DFT results

double perovskite Ba2ScTaO6 (Fm-3m)
functional: GW (G0W0@PBE)
computed band gap: 4.77 eV
expt.: band gap 4.66 eV (powder, diffuse reflectance)

rhombohedral Hf2 P1 Se1 (R3m), As atom occupying a P lattice site, doped with 14.3% arsenic
functional: DFT-PBEsol
density of states within about 0.4 eV of the Fermi level: 0.568 states/eV per atom